DFT results

Calculations on B2CoMn [Pmn2_1] (+1% uniaxial strain along [100]) with DFT (r2SCAN) yield a net magnetization of 0.5 μ_B/atom. In the lab, unstrained Co0.5Mn0.5B (alloy, Pnma) shows a saturation moment per atom of 0.4245 μB (VSM).
Calculations on AgBaF7V [C2] with DFT (r2SCAN) yield a net magnetization of 0.1 μ_B/atom.
With revPBE, we obtain for B1 titanium carbide an E_f of -0.9 eV atom⁻¹. In experiments on it, the formation enthalpy is -183.5 kJ/mol (298 K).
Calculations on wurtzite Si0.5Ge0.5 (+2.4% uniaxial strain along [11-20]) with GFN1-xTB (tight binding) yield an atomic volume of 23 Å³/atom.
Calculations on Pb2ZrRuO6 [I4/m] with DFT (PBE) yield an electronic DOS in a window of about ±0.2 eV centered on the Fermi energy of 0.294 states/eV per atom, a spin polarization ratio near the Fermi energy of -96.78 % and a maximum local spin moment of 1.382 μ_B.
Calculations on CuGaSb2Se5 [P3m1] with PBE+D3(BJ) yield an electronic DOS in a window of about ±0.2 eV centered on the Fermi energy of 0.205 states/eV per atom.
Calculations on NTiZr2 [P6_3/mmc] with RPBE yield an electronic DOS in a window of about ±0.2 eV centered on the Fermi energy of 0.869 states/eV per atom.
Calculations on MgLa2O4 [I4/mmm] (+2.4% uniaxial strain along [110]) with hybrid DFT (HSE06) yield a computed Eg^dir of 3.978 eV.
Calculations on BaCrS2 [P4/nmm] with DFT (PBEsol) (remark: doubtful) yield an electronic DOS in a window of about ±0.2 eV centered on the Fermi energy of 0.138 states/eV per atom and a spin polarization ratio near the Fermi energy of 60.72 %.
Calculations on Fe5Ni2Pt3 [P4/mmm] (-1.5% biaxial strain in the (100) plane) with revPBE yield a computed energy band gap of 0.0 eV.
With PBE+D3(BJ), we obtain for Hf2Zr2S3Se5 [P3m1] (+3% biaxial strain in the (0001) plane, other dimensions held) an average nearest-neighbor distance ⟨dNN⟩ of 2.635 Å, a shortest center-to-vertex distance in the S coordination polyhedron of 2.565 Å and a longest S–X distance (X = first-shell neighbor) of 2.575 Å.
With PBE+U, we obtain for K2O19Ti7V2 [C2/m] a net magnetization of 0.1 μ_B/atom.
Calculations on As2CoLi2Mn [P-4m2] (-2.4% biaxial strain in the (001) plane) with DFT (PBE) (remark: doubtful) yield a shortest center-to-vertex distance in the Co coordination polyhedron of 2.407 Å and a strain perpendicular to the (001) plane of 1.827 %.
Calculations on Pd [Fm-3m] (at 10 GPa) with MEAM (force field) yield an atomic volume of 14 Å³/atom. In the lab, Pd (Fm-3m) at ambient pressure shows a volume of 14.71 Å³/atom (diffraction).
With DFT (PBEsol), we obtain for AlGa5N6 [P3m1] (-1% uniaxial strain along [11-20]) a conduction-band effective mass of 0.20 m₀.
With vdW-DF, we obtain for O4TiV [Imm2] a net magnetization of 0.2 μ_B/atom.
With DFT (PBEsol), we obtain for GeMg4O8Si [P3m1] (+0.75% biaxial strain in the (10-10) plane) an atomic volume of 11 Å³/atom.
With DFT (PBE), we obtain for GeNi2ZnZr2 [Amm2] (-1% uniaxial strain along [010]) a longest Zr–X distance (X = first-shell neighbor) of 3.339 Å and a mean lateral strain ε_lat of 0.272 %.
Calculations on IrO2 [Fm-3m] (on the lattice of HfO2) with DFT-LDA yield a net magnetization of 0.0 μ_B/atom.
Calculations on CrO6W [P4/mmm] (on the lattice of WMoO6) with DFT (PBE) yield a net magnetization of 0.0 μ_B/atom.
Calculations on ordered TiS1.5Se0.5 [P3m1] with rev-vdW-DF2 yield a density of 3.861 g cm⁻³, an average nearest-neighbor distance ⟨dNN⟩ of 2.441 Å, an a-axis lattice constant of 3.416 Å, a c lattice constant of 11.53 Å and a ⟨d⟩ from the Ti site to its 6 NNs of 2.455 Å.
Calculations on B6N5P [P31m] with DFT (r2SCAN) yield an E_f of -0.8 eV atom⁻¹.
Calculations on ZrPdSe4 [P2/m] (+2.4% uniaxial strain along [001]) with DFT-LDA yield an atomic volume of 22 Å³/atom.
Calculations on HfO8Ti2Zr [Pm] (-2% uniaxial strain along [001]) with DFT (PBEsol) yield an atomic volume of 19 Å³/atom.